DFT results

| Formula | Symmetry | Case | experimental value | Method | Result |
|---|---|---|---|---|---|
| MgO2Zn | R-3m | -1.6% biaxial strain in the (0001) plane | MgO2Zn (alloy, P63mc): band gap 4.5 eV (film) | PBE0@PBE | theoretical smallest direct gap 5.377 eV |
| AlAs3Ga2 | Cm | - | - | DFT-PBEsol | mean distance from the As site to its 4 nearest neighbours 2.455 Å |
| Al6GaN7 | R3m | -3% biaxial strain in the (0001) plane | - | DFT (LDA) | hole mass (harmonic mean over directions) 0.714 m_e |
| BaSrTiZrO6 | F-43m | -2.4% biaxial strain in the (001) plane, other dimensions held | - | DFT-PBEsol | mean distance to the nearest neighbour 2.112 Å; shortest distance from Sr to its first shell of neighbours 2.792 Å; longest distance from Sr to its first shell of neighbours 2.827 Å |